hexagonal GdHg2 in P6/mmm, no. 191; r²SCAN; volume: 24.1 Å³/atom
rhombohedral TaNbC2 in R-3m, no. 166; PBEsol; volume: 11.0 Å³/atom
hexagonal BiScO2 in P63/mmc, no. 194; r²SCAN; volume: 15.9 Å³/atom
orthorhombic cobalt arsenic sulfide (CoAsS) in Pca21, no. 29; r2SCAN+rVV10; volume: 14.2 Å³/atom [lab value: volume 14.51 Å³/atom (diffraction)]
monoclinic V2O3(OH)2 in C2/m, no. 12; r2SCAN+rVV10; volume: 9.4 Å³/atom
Pb2TiO4 in Pmn21, no spin; r2SCANh; volume: 17.8 Å³/atom
AuBi2 in C2/c; r²SCAN; volume: 30.5 Å³/atom
rhombohedral Ca3PbS4 in R-3m, no. 166; optB86b-vdW; volume: 23.6 Å³/atom
monoclinic Pb2WO5 in C2/m, no. 12; r²SCAN; volume: 17.6 Å³/atom
orthorhombic ScInTe3 in Cmc21, no. 36; optB86b-vdW; volume: 32.6 Å³/atom
tetragonal ScTaGe in P4/nmm, no. 129; r²SCAN; volume: 18.9 Å³/atom
orthorhombic zinc monoantimonide; r2SCAN+rVV10; volume: 24.0 Å³/atom [lab value: volume 24.41 Å³/atom (diffraction)]
monoclinic CuSbAs2 in P21/c, no. 14; r²SCAN; volume: 24.2 Å³/atom
rhombohedral Ge38Sb7PI8 in R3, no. 146; HSEsol; volume: 23.2 Å³/atom
orthorhombic Ga8SiO14 in Pmc21, no. 26; r²SCAN; volume: 12.6 Å³/atom
TaNb3Se2 in C2/m; r2SCAN+rVV10; volume: 18.5 Å³/atom